{"compound": "rhombohedral Sc₅C", "space_group": "No. 166", "method": "r²SCAN+rVV10", "theoretical band gap [eV]": 0.00}
{"compound": "rhombohedral CoTiO₃", "space_group": "No. 161", "method": "DFT (r2SCAN)", "density [g/cm³]": 5.05, "energy above competing phases [meV/atom]": 25, "cohesive energy [eV/atom]": 6.04, "experiment": "CoTiO3 (rhombohedral, R-3): density = 5 g/cm³ (298 K)"}
{"compound": "barium tetragermanate-type BaSi₄O₉", "space_group": "No. 150", "system": "Sr interstitial defect (Srᵢ)", "method": "the study of a defect (r²SCAN, against HSE06's band edges, with one trapped carrier's self-interaction removed)", "defect's formation energy in mid-gap, under the growth that favours it [eV]": 2.26, "interstitial's formation energy in mid-gap, from its element [eV]": -0.50}
{"compound": "SrPdGa3", "space_group": "Cmcm", "method": "r²SCAN+rVV10", "volume [Å³ per atom]": 19.9}
{"compound": "rhombohedral Sc₈HfN₆", "space_group": "No. 148", "method": "r²SCAN+rVV10", "bulk modulus [GPa]": 138}
{"compound": "Li2RuO3", "space_group": "C2/m", "method": "DFT (r2SCAN)", "bulk modulus [GPa]": 130}
{"compound": "Pt2Mo-type MoNi₂", "space_group": "No. 71", "method": "r²SCAN+rVV10", "volume [Å³ per atom]": 11.9}
{"compound": "orthorhombic SrPb₂Cl₆", "space_group": "No. 62", "method": "hybrid DFT (HSE06)", "theoretical band gap [eV]": 5.05}
{"compound": "wurtzite AlN", "space_group": "P63mc", "method": "hybrid DFT (HSE06)", "net magnetic moment [μB per atom]": 0.00}
{"compound": "hexagonal Zr₅CuBi₃", "space_group": "No. 193", "method": "r²SCAN+rVV10", "shear modulus [GPa]": 66, "Young's modulus [GPa]": 167}
{"compound": "SrCu5P3", "space_group": "Cmcm", "method": "DFT (r2SCAN)", "formation energy [eV per atom]": -0.42}
{"compound": "orthorhombic La₃GaO₆", "space_group": "No. 36", "method": "r²SCAN+rVV10", "bulk modulus [GPa]": 129}
{"compound": "monoclinic Ca₂TaVO₆", "space_group": "No. 11", "method": "r²SCAN+U", "formation energy [eV per atom]": -3.23}
{"compound": "monoclinic AlTaO₄", "space_group": "No. 12", "method": "hybrid DFT (HSE06)", "least vertical distance from the electrons' band to the next, near its edge, in HSE06, up to 5 eV [eV]": 0.39}
{"compound": "antifluorite Rh₂P(100) slab", "method": "DFT (r2SCAN)", "work function [eV]": 4.94}
{"compound": "orthorhombic LaGaO3", "space_group": "Pnma", "method": "r²SCAN0", "theoretical least direct gap [eV]": 6.91, "density [g/cm³]": 7.35, "energy above competing phases [meV/atom]": -23, "experiment": "band gap = 4.4 eV, density = 7.208 g/cm³ (perovskite, from unit-cell volume)"}
{"compound": "tetragonal AcNbO₄", "space_group": "No. 88", "method": "r²SCAN+rVV10", "shear modulus [GPa]": 32, "Young's modulus [GPa]": 88}
{"compound": "monoclinic Ba₂VO(PO₄)₂", "space_group": "No. 15", "method": "r²SCAN+U", "volume [Å³ per atom]": 15.3, "experiment": "Ba2VO(PO4)2 (C2): volume = 15.30 Å³/atom (diffraction)"}
{"compound": "Nd7Ni5In6Ge3", "space_group": "P-6", "method": "DFT (r2SCAN)", "volume [Å³ per atom]": 22.1}
{"compound": "orthorhombic RbBaTaS₄", "space_group": "No. 62", "system": "gap: HSE06, wavelength: 589, thickness: 500", "method": "DFT (r2SCAN)", "theoretical Kane energy of the transition across the least direct gap [eV]": 0.63}
{"compound": "cubic K₂HfF₆(111) slab", "space_group": "No. 225", "method": "DFT (r2SCAN)", "length of the adsorbed CO's bond [Å]": 1.126}
{"compound": "orthorhombic Sr₃Pt₂Cu", "space_group": "No. 62", "method": "DFT (r2SCAN)", "density [g/cm³]": 7.39, "energy above competing phases [meV/atom]": 16, "cohesive energy [eV/atom]": 4.10, "states at Fermi level [per eV per atom]": 0.44}
{"compound": "tetragonal Hf₂Ge(211) slab", "space_group": "No. 140", "method": "r²SCAN+rVV10", "work function [eV]": 4.27}
{"compound": "tetragonal Ni₂Pd(118) slab", "space_group": "No. 141", "method": "DFT (r2SCAN)", "work function [eV]": 4.65}